Calculated properties

According to DFT-PBE, monoclinic GeSiO4 (010) (P21/c) (6.6 Å slab) has a calculated Eg^dir of 2.893 eV. According to HSE06@PBE, the (111) surface of cubic K2PtBr6 (Fm-3m) (6.1 Å film) has a calculated Eg^dir of 2.668 eV. At the HSE06@PBE level, a two-dimensional structure of orthorhombic Sb2Te3 (antimony telluride) (Pnma) (1L nanosheet) shows a calculated Eg^dir of 1.207 eV. At the DFT (LDA) level, a two-dimensional structure of monoclinic Hf2ZrS6 (C2/m) (layer count 2) shows a calculated Eg^dir of 0.985 eV. Experimentally, CdCl2 (R-3m) has a band gap of 6.4 eV (single crystal, near-normal-incidence reflectance). According to rev-vdW-DF2, rhombohedral CdCl2 (cadmium chloride) (R-3m) has a calculated Eg^dir of 3.442 eV. According to HSE06@PBE, monoclinic SiGe (001) (C2/c) (d_slab = 11.1 Å, hydrogen termination) has a calculated Eg^dir of 1.743 eV. As measured, InS (β, orthorhombic) has a smallest direct gap of 2.58 eV. According to RPBE+D3(BJ), hexagonal InS (indium monosulfide) (P63/mmc) has a calculated Eg^dir of 0.861 eV. At the DFT-HSE06 level, rhombohedral PbSnSe2 (11-20) (R-3m) (4.3 Å slab) shows a calculated Eg^dir of 1.931 eV. Measurements on WSSe (alloy, P63/mmc) find an optical gap of 1.77 eV (1 layer, micro-photoluminescence peak). At the DFT (LDA) level, a sheet of 2H-WSSe (P63mc) (1 layer) shows a calculated Eg^dir of 1.803 eV. According to HSE06@PBE, monoclinic Zn4S2SeTe (010) (Cm) (4.0 Å slab) has a calculated Eg^dir of 3.550 eV. According to DFT-HSE06, rhombohedral Zn2SSe (R3m) has a calculated Eg^dir of 2.477 eV. When bulk PbSe (rocksalt, Fm-3m) is measured, the smallest direct gap is 0.29 eV (300 K). According to r²SCAN+rVV10, the (110) surface of rock-salt PbSe (Fm-3m) (8.8 Å film) has a calculated Eg^dir of 1.418 eV.